{"compound": "HfZr2MoC2N2", "space_group": "Pm", "system": "2 + 2 superlattice", "method": "optB88-vdW", "density of states within about 0.4 eV of the Fermi energy [states/eV per atom]": 0.418}
{"compound": "InGaTe₂", "system": "isolated sheet", "method": "PBE+D3(BJ)", "remark": "doubtful", "electron affinity [eV]": 3.9}
{"compound": "TaNbO₄F₂", "space_group": "Pmma", "system": "2 + 2 superlattice", "method": "DFT (PBEsol)", "remark": "doubtful", "hole effective mass (harmonic mean over directions) [m0]": 1.750}
{"compound": "SiGe", "space_group": "Pmma", "system": "2 + 2 superlattice", "method": "DFT (PBE)", "Hill-averaged shear modulus GH [GPa]": 54.71, "Hill-averaged Young's modulus [GPa]": 132.0}
{"compound": "Fe₂TeSeS₂", "space_group": "Pm", "system": "1 + 1 superlattice", "method": "MACE-MPA-0 (machine-learned potential)", "atomic volume [Å³/atom]": 16}
{"compound": "VTaO₄", "space_group": "I-4m2", "method": "DFT (PBEsol)", "atomic volume [Å³/atom]": 12}
{"compound": "In₄Al₂PNSb₄", "space_group": "P-4m2", "system": "1 + 1 superlattice", "method": "DFT (PBEsol)", "ρ_calc [g cm⁻³]": 5.307, "mean nearest-neighbour distance [Å]": 2.537, "unit cell dimension a [Å]": 4.261, "lattice parameter c [Å]": 18.02, "average distance between N and its 4 nearest neighbours [Å]": 2.319, "average distance between P and its 4 nearest neighbours [Å]": 2.568}
{"compound": "orthorhombic NiGe", "expt.": "volume = 13.40 Å³/atom (diffraction)", "method": "DFT (PBE)", "atomic volume [Å³/atom]": 14}
{"compound": "In₂SeS", "system": "isolated sheet, two layers, turned 180°, S over In", "method": "HSE06@PBE", "calculated direct band gap [eV]": 1.908}
{"compound": "ZnCdSe₂", "space_group": "P3m1", "expt.": "ZnCdSe2 (alloy, F-43m): band gap = 2.1 eV (experimental value quoted from Adachi's 2009 compilation)", "method": "PBE+D3(BJ)", "calculated Eg [eV]": 0.6}
{"compound": "WSeTe", "system": "isolated sheet", "method": "PBE+D3(BJ)", "remark": "doubtful", "ionisation energy [eV]": 4.6}
{"compound": "SnSSe", "system": "isolated sheet, two layers, turned 180°, Se over Sn", "method": "HSEsol", "calculated direct band gap [eV]": 1.770}
{"compound": "Ce2TeI2", "system": "sheet, two layers, parallel, I over Ce", "method": "PBE+D3(BJ)", "unit cell dimension a [Å]": 4.350, "mean nearest-neighbour distance [Å]": 3.145, "out-of-plane distance between the outermost atoms [Å]": 18.63, "centre-to-centre interlayer spacing [Å]": 10.96}
{"compound": "CsSnClBr2", "space_group": "Pmmm", "method": "DFT (PBEsol)", "ρ_calc [g cm⁻³]": 4.182, "mean nearest-neighbour distance [Å]": 3.048, "unit cell dimension a [Å]": 4.258, "b-axis lattice constant [Å]": 5.438, "lattice parameter c [Å]": 7.664, "average distance between Br and its 2 nearest neighbours [Å]": 2.985}
{"compound": "Sc₂TaNbRu₂Fe₂", "space_group": "Pma2", "system": "2 + 2 superlattice", "method": "DFT-LDA", "net spin moment [μB per atom]": 0.0}
{"compound": "MgCdTe₂", "space_group": "P-4m2", "method": "mBJ", "hole effective mass (harmonic mean over directions) [m0]": 0.421}
{"compound": "Hg₂Zn₂SeSTe₂", "space_group": "P3m1", "system": "1 + 1 superlattice", "method": "Stillinger-Weber (force field)", "C44 [GPa]": 20.89}
{"compound": "BaSrCa₂N₂Cl₂", "space_group": "R3m", "system": "2 + 2 superlattice", "method": "PBE+D3(BJ)", "remark": "doubtful: it includes the strain energy of another functional's geometry", "E_f [eV/atom]": -1.8}
{"compound": "TiSiN₂O", "space_group": "Cc", "method": "DFT (PBEsol)", "E_f [eV/atom]": -1.8}
{"compound": "SnSi₂GeO₈", "space_group": "P-4m2", "system": "1 + 1 superlattice", "method": "DFT-LDA", "E_f [eV/atom]": -2.1}
{"compound": "Hf₄Pt₂AlGa", "space_group": "Pmmm", "system": "1 + 1 superlattice", "method": "r2SCAN meta-GGA", "ρ_calc [g cm⁻³]": 13.88, "mean nearest-neighbour distance [Å]": 2.880, "unit cell dimension a [Å]": 3.140, "b-axis lattice constant [Å]": 3.920, "lattice parameter c [Å]": 11.68, "average distance between Ga and its 12 nearest neighbours [Å]": 2.954}
{"compound": "HfVSiGe", "space_group": "Pmm2", "method": "rVV10", "remark": "doubtful: it includes the strain energy of another functional's geometry", "E_f [eV/atom]": -0.2}
{"compound": "SnZnTe₂", "system": "isolated sheet, two layers, parallel, Te over a hollow", "method": "PBE+D3(BJ)", "binding energy per unit area between the two layers [J/m^2]": 0.334}
{"compound": "WTe₂", "system": "isolated sheet, two layers, parallel, Te over W", "method": "rev-vdW-DF2", "calculated Eg [eV]": 1.1}
{"compound": "InGaSSe", "system": "sheet", "method": "PBE+D3(BJ)", "remark": "doubtful", "ionisation energy [eV]": 6.4}
{"compound": "WSe₂", "system": "isolated sheet", "method": "DFT-LDA", "ionisation energy [eV]": 5.4}
{"compound": "SbBiSeTe₂", "system": "isolated sheet, two layers, parallel, Te over Te", "method": "PBE+D3(BJ)", "unit cell dimension a [Å]": 4.213, "mean nearest-neighbour distance [Å]": 3.010, "out-of-plane distance between the outermost atoms [Å]": 18.12, "centre-to-centre interlayer spacing [Å]": 10.93}
{"compound": "SnS₂", "system": "isolated sheet", "method": "DFT-LDA", "electron affinity [eV]": 5.5}
{"compound": "A15 Mo₃Si", "space_group": "Pm-3n", "expt.": "volume = 14.64 Å³/atom (diffraction)", "method": "DFT-LDA", "atomic volume [Å³/atom]": 14}
{"compound": "Ti₂PBr", "space_group": "P-6m2", "method": "PET-OMat-S (machine-learned potential)", "atomic volume [Å³/atom]": 17}
{"compound": "TaNb3BiAsP2", "space_group": "Pmm2", "system": "1 + 1 superlattice", "method": "rVV10", "density of states within about 0.4 eV of the Fermi energy [states/eV per atom]": 0.382}
{"compound": "PtSe₂", "system": "isolated sheet, two layers, parallel, Se over a deeper Se", "method": "r2SCAN meta-GGA", "electron affinity [eV]": 4.7}